SnSiGe2 (P3m1), uniaxially strained by -1.5% along [11-20] by GFN1-xTB (tight binding) => average volume per atom 25.6 Å3/atom
Li (Fm-3m), +3% equibiaxial strain in (111) by MEAM (force field) => average volume per atom 22.2 Å3/atom; vs expt.: unstrained Li (Fm-3m): volume = 21.35 Å³/atom (diffraction)
AlW4Mo2Ta (P4/mmm) by DFT (PBE) => average volume per atom 16.2 Å3/atom
B2 CoFe by DFT (PBE) => average volume per atom 11.6 Å3/atom; vs expt.: volume = 11.66 Å³/atom (diffraction)